Simulation summary

Co4 Fe2 Mn2 Pd1 (space group C2/m)
functional: DFT (PBEsol)
remark: doubtful
formation energy: 0.06 eV/atom

Al5 Co1 (space group I4/mcm), cobalt-site copper (Cu_Co), 1/4 substitution
functional: MS1
N(E) within ~0.4 eV of EF: 0.306 states/eV per atom

Co5 Ir4, slab model of the (110) surface, roughly 11 Å in thickness, a {100} face of the cubic parent, outermost cobalt substituted with rhodium
functional: DFT (PBEsol)
E_vac − EF: 5.39 eV

WGe2 (space group I4/mmm), (101) surface, 9.2 Å film
functional: r2SCAN meta-GGA
average nearest-neighbour interatomic distance: 2.637 angstrom
slab thickness d between the centres of the outermost atoms: 8.166 angstrom
shortest nearest-neighbor distance: 2.612 angstrom

Hf1 S6 Sn2, tin-site indium (In_Sn) in a sheet, 1/8 substitution
functional: DFT (PBEsol)
calculated widest band gap in the vicinity of the Fermi level: 0.894 eV
calculated ε(lowest unoccupied) − ε(highest occupied): 0.000 eV

Al6 Co5 Pt1 (space group Cmmm)
functional: PBEsol+DMFT
maximum PM-phase persistent d-shell moment: 0.314 μ_B
maximum instantaneous local moment of a d shell: 1.348 μ_B
effective mass enhancement: 1.577

RbUO3 (space group Pm-3m), Cs substituting for Rb, 1 in 8
functional: MACE-MPA-0 (machine-learned potential)
substitutional energy: 0.42 eV

In2 Te3 (space group C2/m)
functional: r²SCAN+D3(BJ)
volume per atom: 30.9 Å³ per atom
lab value: In2 Te3 (F-43m): volume = 35.18 Å³/atom (diffraction)